1. Nd2La3Sb3 in P63/mcm, no. 193: DFT (PBE) volume 32 Å³/atom
2. RbKMgF4 in I4mm: PBE0 volume 16 Å³/atom
3. ZrSnF6 in Fm-3m: r²SCAN+rVV10 volume 21 Å³/atom [experimental value: ZrSnF6 (P2/c): volume = 13.83 Å³/atom (295 K, diffraction)]
4. V6AlP in Pm-3: DFT (PBE) volume 13 Å³/atom
5. Pd6YLa in Fm-3m, no. 225: DFT (PBEsol) volume 17 Å³/atom
6. Ba2ScPaO6 in Fm-3m: DFT (r2SCAN) volume 16 Å³/atom
7. AlSeBr in P21/c, no. 14: r²SCAN+D4 volume 28 Å³/atom
8. Hf2LuN2 in R-3m, no. 166: DFT (r2SCAN) volume 15 Å³/atom
9. ZrCuCsTe3 in P2/m, no. 10: r²SCAN+rVV10 volume 33 Å³/atom
10. Ti2ClF5 in Amm2: r²SCAN+rVV10 volume 17 Å³/atom
11. Al5Cu5Ta6Si2 in C2/m, no. 12: DFT (PBE) volume 14 Å³/atom
12. Zr6MgBi6F44 in F-43m, no. 216: PBE0 volume 19 Å³/atom